crystal & symmetry & case & method & remark & result & measured \\
\hline
PbFCl-type PrOCl & P4/nmm & - & DFT (PBE) & - & volume 18.8 Å^3/atom & volume 18.63 Å³/atom (diffraction) \\
MgMn$_4$O$_6$ & P$\bar{1}$, triclinic & neutral O vacancy defect ($\mathrm{Vac_{O}}$) (site 3 of 3), vs. pure elements, 33 atoms/cell & DFT (PBEsol) & - & E$_{form}$ 4.39 eV & - \\
CdMgO$_4$Zn$_2$ & P3m1, trigonal & neutral O vacancy defect ($\mathrm{Vac_{O}}$) (next to 1 Cd and 3 Zn), simulation box of 32 atoms & HSE06@PBE & - & calculated maximum bandgap in the neighbourhood of the Fermi energy 2.523 eV; calculated energy of the lowest unoccupied state relative to the highest occupied state 2.523 eV & - \\
AlTlS2 & P63/mmc & Mn substituting for Al, 1 in 8 & DFT (PBEsol) & - & substitutional energy 1.55 eV & - \\
MnWO4 & P2/c & - & PBE+U & - & net spin moment 0.83 μB/atom & - \\
Cd$_2$HgS$_3$ & P3m1, trigonal & - & Stillinger-Weber (force field) & - & incompressibility 63 GPa & - \\
GePb & F$\bar{4}$3m, cubic & - & DFT (PBE) & - & electronic DOS in a window of about ±0.2 eV centered on the Fermi energy 0.196 states/eV per atom; Fermi velocity averaged over the Fermi surface 7.947 10⁵ m/s & - \\
Ga5P2As3 & Imm2 & - & DFT (PBEsol) & - & conduction-band effective mass 0.06 m₀ & - \\
Cl$_2$CsK & P4/mmm, tetragonal & - & DFT (PBE) & - & volume 33.3 Å^3/atom & - \\
AsNbP$_3$Ta$_3$ & Cm, monoclinic & - & LAK & doubtful: it includes the strain energy of another functional's geometry & excess enthalpy over a mechanical mixture of Cm Nb$_4$AsP$_3$ and Cm Ta$_4$AsP$_3$ 0.307 meV atom⁻¹ & - \\
(100) O$_3$SiZn surface & C2/m, monoclinic & 5.9 Å slab & PBEsol+D3(BJ) & - & ionization energy 6.87 eV & - \\
ISbSe & Pnma, orthorhombic & - & SevenNet-0+D3(BJ) (machine-learned potential) & - & volume 31.1 Å^3/atom & volume 31.15 Å³/atom (diffraction) \\
Mn4N & Pm-3m & O substituting for N, 25% O & DFT (PBEsol) & doubtful & electronic DOS in a window of about ±0.4 eV centered on the Fermi energy 0.995 states/eV per atom; spin polarization near E$_F$ 33.27 %; total spin moment per cell 6.867 μB; largest on-site spin moment 2.989 μB & - \\
In$_2$SeTe & Pmn2$_1$, orthorhombic & - & r²SCAN+D3(BJ) & - & lattice constant a 4.181 Å; b 17.48 Å; lattice parameter c 7.192 Å; mass per unit volume 5.510 g/cm³; average nearest-neighbour interatomic distance 2.701 Å; average interlayer spacing 8.742 Å & - \\
WMoN & I41md & - & DFT (PBEsol) & - & electronic DOS in a window of about ±0.4 eV centered on the Fermi energy 0.598 states/eV per atom & - \\
Ru & - & thin film exposing the (111) face, ~11 Å thick, outermost Ru replaced by Rh & r2SCAN meta-GGA & - & workfunction 4.87 eV & - \\
coesite (O$_2$Si) & - & neutral O vacancy defect ($\mathrm{Vac_{O}}$) (site 5 of 5), 24-site supercell, μ_O at the O-rich limit & r2SCAN meta-GGA & - & E$_{form}$ 5.87 eV & - \\
C54 TiGe2 & Fddd & (100) surface, 7.5 Å film & DFT (PBEsol) & - & workfunction 4.08 eV & - \\
C$_2$Hf$_4$N$_3$Ti & Cm, monoclinic & Zr at the Hf position ($\mathrm{Zr_{Hf}}$) (site 2 of 4), site fraction 1/12 & r2SCAN meta-GGA & - & lattice constant a 5.563 Å; b 3.213 Å; lattice parameter c 13.13 Å; ⟨d⟩ from the doped site to its 6 NNs 2.327 Å; ΔV$_{atom}$/V$_{atom}$ 0.339 % & - \\
GeN$_2$Si & I$\bar{4}$2d, tetragonal & - & r²SCAN+SOC & - & volume 12.1 Å^3/atom & - \\
(100) AuLaSb$_2$ surface & P4/nmm, tetragonal & 6.6 Å slab & DFT (PBEsol) & - & workfunction 3.87 eV & - \\
(11$\bar{2}$0) CN$_2$V$_2$Zr surface & P3m1, trigonal & 9.1 Å slab & DFT (PBE) & doubtful: it includes the strain energy of another functional's geometry & surface energy γ 1.97 J/m² & - \\
(010) AsGaIn$_2$P$_2$ surface & Imm2, orthorhombic & 8.3 Å slab & DFT (PBE) & - & average nearest-neighbour interatomic distance 2.501 Å; film thickness (nucleus to nucleus) 6.838 Å; separation of the closest pair of atoms 2.421 Å & - \\
Hf$_2$O$_{10}$STe & Pmc2$_1$, orthorhombic & - & RPBE & doubtful: it includes the strain energy of another functional's geometry & E$_f$ -1.87 eV per atom & - \\